formula & symmetry & system & functional & remark & mean atomic volume [Å3/atom] & expt. \\
\hline
Ni2MgSn & Fm-3m & - & DFT (PBE) & - & 14.8 & volume = 14.17 Å³/atom (diffraction) \\
tetragonal Fe2As & P4/nmm, tetragonal & - & DFT (PBE) & - & 13.0 & volume = 13.10 Å³/atom (diffraction) \\
SnZr2Pb3O9 & Pm, monoclinic & - & WC & - & 14.4 & - \\
NdCd & Pm-3m & +2% biaxial strain in the (110) plane & DFT (PBEsol) & - & 28.4 & - \\
Sn2BaPAs & P4mm, tetragonal & - & r2SCAN meta-GGA & - & 34.1 & - \\
Al4AsSb3 & Cm, monoclinic & -0.75% isotropic strain within the (010) plane & PET-OMat-S (machine-learned potential) & - & 28.1 & - \\
ZnMgO2 & P3m1, trigonal & +2% isotropic strain within the (0001) plane & PET-OMat-S (machine-learned potential) & - & 12.5 & - \\
rock-salt GeC & Fm-3m & - & DFT (PBE) & - & 10.6 & - \\
Hf2CaSrO6 & P4/mmm, tetragonal & - & DFT (PBEsol) & - & 13.6 & - \\
Zn4S3Se & P3m1, trigonal & - & revPBE+D3 & - & 20.0 & - \\
hcp Pd & P63/mmc, hexagonal & - & r2SCAN meta-GGA & - & 15.1 & Pd (Fm-3m): volume = 14.75 Å³/atom (diffraction) \\
L12 Ru3Nb & - & external pressure of 2.5 GPa & DFT (PBEsol) & - & 14.1 & - \\
RuTiBa2O6 & Pmm2, orthorhombic & - & SevenNet-0 (machine-learned potential) & - & 13.3 & - \\
WSe3 & P4/nmm, tetragonal & - & DFT (PBEsol) & doubtful: it relaxed to a cell whose proportions differ from the given one's by over 8% & 32.9 & - \\
In2PBi & R3m, rhombohedral & ε_[11-20] = -0.8%, uniaxial & vdW-DF & - & 35.1 & - \\
GaIn6N7 & R3m, rhombohedral & - & SevenNet-0 (machine-learned potential) & - & 15.5 & - \\
Bi3SbTe6 & Pm, monoclinic & - & GFN1-xTB (tight binding) & - & 30.3 & - \\
HfNb2Sr3O9 & P-3m1, trigonal & - & WC & - & 13.3 & - \\
Mo2NbTa & P2/m, monoclinic & - & PET-OMAD-S (machine-learned potential) & - & 16.3 & - \\
BP & P-6m2, hexagonal & +1% isotropic strain within the (0001) plane & rev-vdW-DF2 & - & 16.3 & unstrained BP (F-43m): volume = 11.77 Å³/atom (diffraction) \\
WMo5 & P4/mmm & -2.4% uniaxial strain along [001] & EAM (force field) & - & 15.5 & - \\
MoSnS4 & P3m1, trigonal & - & rev-vdW-DF2 & - & 20.4 & - \\
GePbC2 & P-6m2, hexagonal & - & rev-vdW-DF2 & - & 18.2 & - \\
NiPtAg6Cu8 & Pm & -2.4% biaxial strain in the (010) plane & DFT (PBEsol) & - & 13.4 & - \\